First-principles data

| formula | symmetry | system | experiment | method | remark | result |
|---|---|---|---|---|---|---|
| Y3Sc2Ge3 | P63/mcm | (11-22) surface | - | r²SCAN | - | workfunction 3.5 eV |
| CoCd12As23 | P1 | (010) surface | - | r2SCAN+rVV10 | - | surface energy per unit area 0.6 J/m^2 |
| MgSTeZn | P3m1 | (11-20) surface | - | r2SCAN+rVV10 | - | surface energy per unit area 0.5 J/m^2 |
| Ba6Ga2O | P21/c | (10-4) surface | - | r²SCAN | on (10−4), N next to Ba, H to Ba and Ga | EFS(NH3 dissociation, adjacent fragments, r²SCAN) -1.52 eV |
| BiNaTe2 | R-3m | - | - | r2SCAN+rVV10 | - | density ρ 6.27 g/cm3; ΔE vs. competing phases -62 meV atom⁻¹; cohesive energy 2.82 eV per atom |
| IrOSc3 | Cmcm | (010) surface | - | r²SCAN | - | workfunction 3.4 eV |
| Sc4Bi3Se | R-3m | - | - | r²SCAN | - | E_form -1.1 eV per atom |
| KZnSb | P63/mmc | - | volume 31.24 Å³/atom (diffraction) | r²SCAN | - | average volume per atom 31 Å³ per atom |